NiAs-type SnIr, -0.8% equibiaxial strain in (0001) / DFT (LDA) / calculated band gap: 0.0 eV
BaRh2 (Fd-3m), on the lattice of BaPt2 / DFT-PBEsol / calculated band gap: 0.0 eV [experiment: unstrained BaRh2 (C15, Fd-3m): band gap = 0 eV (a metal, no gap)]
SiC (P3m1) / DFT-HSE06 / calculated band gap: 2.7 eV [experiment: SiC (3C): band gap = 2.3 eV (indirect; same value listed for 0 K and room temperature)]
AlB2N2P (P3m1) / LAK / calculated band gap: 0.8 eV
CdZnO2 (P3m1) / DFT-PBEsol / calculated band gap: 0.0 eV
CsCl-type AgSc, at p = 10 GPa / DFT-r2SCAN / calculated band gap: 0.0 eV
Hf4CN3 (Pm-3m), at the lattice parameters of Ti4CN3 / DFT-PBE / calculated band gap: 0.0 eV
Al2InP2As (I-4m2) / DFT-PBE / calculated band gap: 1.5 eV
hexagonal Li3P (P63/mmc) / DFT-PBE / calculated band gap: 0.7 eV
MgHgSe2 (P3m1) / MS2 / calculated band gap: 0.6 eV
InScN2 (R3m) / DFT-HSE06 / calculated band gap: 2.3 eV
B3 zinc monoxide, at p = 5 GPa / HSE06@PBE / calculated band gap: 2.5 eV [experiment: ZnO (zinc blende, F-43m) at ambient pressure: band gap = 3.27 eV]
GaAlNa (P4/nmm), at the lattice parameters of NaAlSi / DFT-PBEsol / calculated band gap: 0.0 eV
Ge2O (P-3m1) / DFT (LDA) / calculated band gap: 0.0 eV
rock salt magnesium monoxide / PBE+D3(BJ) / calculated band gap: 4.8 eV [experiment: band gap = 7.8 eV (rock-salt, approximate)]
rock-salt SrSe (Fm-3m), +0.75% uniaxial strain along [001] / optB86b-vdW / calculated band gap: 2.2 eV [experiment: unstrained SrSe (NaCl type, Fm-3m): optical gap = 3.73 eV (300 K, absorption edge)]
Ga2AlAs3 (I-4m2) / GW (G₀W₀@PBE) / calculated band gap: 1.7 eV
caesium auride (CsAu) (Pm-3m), +2.4% equibiaxial strain in (110) / AM05 / calculated band gap: 0.8 eV [experiment: unstrained CsAu (Pm-3m): optical gap = 2.5 eV (strong excitonic absorption threshold, weaker absorption at lower energies, optical absorption)]
3R-calcium disilicide (R-3m), uniaxial strain ε = +1.2% along [11-20] / DFT-PBEsol / calculated band gap: 0.0 eV [experiment: unstrained CaSi2 (3-layer polytype, R-3m): band gap = 0 eV (metallic, no gap)]
wurtzite gallium mononitride, -1.5% equibiaxial strain in (0001) / HSE06@PBE / calculated band gap: 3.3 eV [experiment: unstrained GaN (P63mc): band gap = 3.34 eV]
Pt3Zn (Pm-3m), on the lattice of Pt3Sn / DFT-PBEsol / calculated band gap: 0.0 eV
trimagnesium diantimonide (Mg3Sb2) (P-3m1), at p = 2 GPa / DFT (LDA) (remark: doubtful: the gap is so narrow that the bands may be crossed or inverted) / calculated band gap: 0.1 eV [experiment: Mg3Sb2 (α, P-3m1) at ambient pressure: band gap = 0.82 eV (298 K)]
Zn2MgO3 (I-4m2), uniaxial strain ε = +4.5% along [001] / B3LYP / calculated band gap: 3.5 eV [experiment: Zn2MgO3 (alloy, P63mc): band gap = 3.99 eV (film, optical transmission)]
pyrite-type ruthenium(IV) sulfide (Pa-3) / PBE0@PBE / calculated band gap: 2.1 eV [experiment: band gap = 1.3 eV (pyrite, indirect, approximate, optical absorption)]
AgReO4 (I41/a) / HSE06@PBE / calculated band gap: 3.8 eV
rock-salt NaBr (Fm-3m), -2% uniaxial strain along [001] / DFT-PBEsol / calculated band gap: 4.1 eV [experiment: unstrained NaBr (NaCl structure, Fm-3m): band gap = 7.5 eV (approximate value)]
PbCdS2 (P-4m2) / PBE0 / calculated band gap: 2.4 eV
KO3Br (R3m), +3.6% equibiaxial strain in (0001) / HSE06@PBE (remark: doubtful: the step to a band edge, which was taken from another method's bands, may not hold here) / calculated band gap: 5.4 eV
antifluorite Rb2S (Fm-3m), +1.6% biaxial strain in the (001) plane / PBE0@PBE / calculated band gap: 3.7 eV
CdMgS2 (P-4m2) / PBEsol+D3 / calculated band gap: 2.1 eV
titanium nickelide (TiNi) (Cmcm), at the lattice parameters of ZrNi / DFT-PBE / calculated band gap: 0.0 eV [experiment: unstrained TiNi (phase not stated): band gap = 0 eV (metallic, no gap)]
AlGa2ScN4 (Cmmm) / DFT-PBEsol / calculated band gap: 0.4 eV